When N at the O position (next to 1 W) in tetragonal WMoO6 (space group P4mm, no. 99) (4.17% N) is calculated with DFT (PBEsol), the lattice parameter a is 5.314 angstrom, the lattice constant c is 3.963 angstrom, the average nearest-neighbor distance at the doped site is 1.803 angstrom and the volume change per atom is 0.365 %.

We ran r²SCAN+D3(BJ) on Bi substituting for Ge in GeS2 (space group C2/m) (1 in 12) and found that its lattice parameter a is 10.76 angstrom, its b is 5.960 angstrom, its lattice constant c is 5.854 angstrom, its mean dopant-site bond length (CN = 4) is 2.588 angstrom and its volume change per atom is 1.514 %.

When hexagonal MoVS4 (space group P-6m2, no. 187) is calculated with PBE+D3(BJ), the lattice parameter a is 3.144 angstrom and the lattice constant c is 11.81 angstrom.

When monoclinic Ba3Sr3P4O16 (space group C2/m, no. 12) is calculated with DFT (PBEsol), the lattice parameter a is 14.00 angstrom, the b is 5.500 angstrom, the lattice constant c is 9.469 angstrom and the conventional unit cell angle β is 103.5 degrees.

We ran DFT (PBE) on H at the N position in rock-salt hafnium mononitride (space group Fm-3m, no. 225) (1 in 16) and found that its lattice parameter a is 4.533 angstrom, its mean dopant-site bond length (CN = 6) is 2.248 angstrom and its volume change per atom is -0.081 %.

We ran DFT (PBE) on thortveitite-type indium germanate and found that its lattice parameter a is 6.740 angstrom, its b is 8.988 angstrom, its lattice constant c is 5.025 angstrom, its mass per unit volume is 5.438 g/cm³, its average nearest-neighbor distance ⟨d_NN⟩ is 1.848 angstrom and its conventional unit cell angle β is 102.4 degrees. As measured, it has a = 6.647, b = 8.773, c = 4.918 Å (300 K, X-ray diffraction, on the paper's own axes).

When Cd at the In position in hexagonal indium(III) nitride (25% Cd) is calculated with DFT (r2SCAN), the lattice parameter a is 3.547 angstrom, the lattice constant c is 5.811 angstrom, the mean dopant-site bond length (CN = 4) is 2.219 angstrom and the volume change per atom is 1.221 %.

When tetragonal HfWO4 (space group P4/mmm, no. 123) is calculated with DFT (PBEsol), the lattice parameter a is 3.538 angstrom and the lattice constant c is 4.865 angstrom.

When Li2BiNbO6 (space group R3) is calculated with DFT (PBE), the lattice parameter a is 5.280 angstrom, the lattice constant c is 14.17 angstrom, the mass per unit volume is 5.995 g/cm³, the average nearest-neighbor distance ⟨d_NN⟩ is 1.985 angstrom and the mean Li–neighbor distance (3 nearest neighbors) is 2.030 angstrom.

We ran DFT (PBE) on α-titanium and found that its lattice parameter a is 2.940 angstrom, its lattice constant c is 4.652 angstrom, its mass per unit volume is 4.565 g/cm³, its average nearest-neighbor distance ⟨d_NN⟩ is 2.880 angstrom and its shortest interatomic distance is 2.880 angstrom. When Ti (P63/mmc) is measured, a = 2.95, c = 4.67 Å (hcp) and the density is 4540 kg/m³, or 4.54 g/cm³ (at STP).

We ran DFT (PBE) on Sb at the W position in trigonal WMo3N4 (space group P-3m1, no. 164) (1 in 4) and found that its lattice parameter a is 2.873 angstrom, its lattice constant c is 11.65 angstrom, its mean dopant-site bond length (CN = 6) is 2.410 angstrom and its volume change per atom is 2.577 %.

We ran DFT (PBEsol) on Zn at the Al position (next to 1 As and 3 P) in rhombohedral Al2PAs (space group R3m, no. 160) (under -1.2% of biaxial strain in the (0001) plane ({111} on the underlying cubic axes), 1 in 14) and found that its lattice parameter a is 3.894 angstrom, its lattice constant c is 19.51 angstrom, its mean dopant-site bond length (CN = 4) is 2.381 angstrom and its volume change per atom is 0.311 %.

We ran DFT (r2SCAN) on W at the Nb position (next to 6 N) in trigonal TaNb2CN2 (space group P3m1, no. 156) (1 in 8) and found that its lattice parameter a is 2.973 angstrom, its lattice constant c is 8.612 angstrom, its mean dopant-site bond length (CN = 6) is 2.188 angstrom and its volume change per atom is -0.589 %.

We ran rev-vdW-DF2 on monoclinic Ge2BiSb3Te8 (space group Pm, no. 6) and found that its lattice parameter a is 7.457 angstrom, its b is 4.294 angstrom, its lattice constant c is 14.04 angstrom, its mass per unit volume is 6.535 g/cm³, its average nearest-neighbor distance ⟨d_NN⟩ is 2.984 angstrom and its conventional unit cell angle β is 100.2 degrees.

We ran DFT (PBE) on orthorhombic SiGe (space group Pnma, no. 62) and found that its lattice parameter a is 6.527 angstrom, its b is 3.948 angstrom, its lattice constant c is 6.843 angstrom, its mass per unit volume is 3.794 g/cm³, its average nearest-neighbor distance ⟨d_NN⟩ is 2.403 angstrom and its d_min (non-H atoms only) is 2.381 angstrom.

We ran DFT (PBE) on Ru at the Cr position (site 2 of 4) in trigonal HfTaCr4N6 (space group P3m1, no. 156) (8.33% Ru) (remark: not the ground state) and found that its lattice parameter a is 2.944 angstrom, its lattice constant c is 15.71 angstrom, its mean dopant-site bond length (CN = 8) is 2.233 angstrom and its volume change per atom is 0.750 %.